DFT results

Q: What does HSEsol give for Hf4Se (No. 122)?
A: The calculated band gap is 0.0 eV.

Task: estimate the HSE06 result for a Mo13V2(001) slab (No. 2) (film 12.7 angstroms in thickness).
Answer: calculated band gap 0.0 eV

Q: What does HSEsol give for Ir6WMn (No. 187) (remark: not the ground state)?
A: The calculated band gap is 0.0 eV.

Q: What does HSE06+D3(BJ) give for a sheet of AsSeCl (P3m1) (2 layers)?
A: The calculated band gap is 1.0 eV.

Task: estimate the LAK result for Ag8Al (I4/mmm).
Answer: calculated band gap 0.0 eV

Q: What does HSE06 give for a Cr2Ti2CN3(11-20) slab (No. 166) (film 5.9 angstroms in thickness)?
A: The calculated band gap is 0.0 eV.

Q: What does DD-r²SCANH+SOC give for Mn2CaO8 (No. 164)?
A: The calculated band gap is 4.1 eV.

Task: estimate the PBEsol result for an In3AsSb2(100) slab (No. 12) (film 9.1 angstroms in thickness).
Answer: calculated band gap 0.0 eV

Task: estimate the HISS result for the (100) surface of GaAl4As3Sb2 (I-4m2) (8.3 Å film).
Answer: calculated band gap 1.7 eV

Task: estimate the HISS result for an Ag2Cs3Cl3Br2(100) slab (No. 139) (film 5.1 angstroms in thickness).
Answer: calculated band gap 4.6 eV

Q: What does HSE06 give for WSTe (No. 216)?
A: The calculated band gap is 0.0 eV.

Task: estimate the HSE06 result for BaHfS3 (Pnma).
Answer: calculated band gap 2.0 eV

Task: estimate the SG4 result for Sc4Te3SeCl4 (Fmm2).
Answer: calculated band gap 0.5 eV

Q: What does PBEsol+DMFT give for Mn2BaPAs (No. 107)?
A: The calculated band gap is 0.0 eV.

Q: What does HSE06 give for a CsHO(100) slab (No. 62) (film 6.6 angstroms in thickness)?
A: The calculated band gap is 3.8 eV.

Task: estimate the HSE12 result for the (101) surface of Ba2RhPdGa (P4/nmm) (8.5 Å film).
Answer: calculated band gap 0.0 eV

Q: What does r²SCAN+D3(BJ) give for SnI2O6F2 (No. 4)?
A: The calculated band gap is 4.0 eV.
As measured, it has a band gap of 4.08 eV.

Q: What does HSE06 give for an AgPdSc(110) slab (No. 107) (film 9.7 angstroms in thickness)?
A: The calculated band gap is 0.0 eV.

Task: estimate the HSE06 result for AlZn2AgSe4 (No. 42).
Answer: calculated band gap 2.2 eV

Task: estimate the HSE06 result for a MoSi2O6(001) slab (No. 15) (film 9.7 angstroms in thickness).
Answer: calculated band gap 1.2 eV

Q: What does LDA give for an AlIn8(100) slab (No. 139) (film 10.1 angstroms in thickness)?
A: The calculated band gap is 0.0 eV.

Q: What does LDA give for the (101) surface of Ag4Al (I4/m) (10.2 Å film)?
A: The calculated band gap is 0.0 eV.

Task: estimate the HSE06 result for Ca3SbBr3 (No. 221).
Answer: calculated band gap 2.5 eV

Task: estimate the HSE06 result for an AlAg3Au4(110) slab (No. 123) (film 8.4 angstroms in thickness).
Answer: calculated band gap 0.0 eV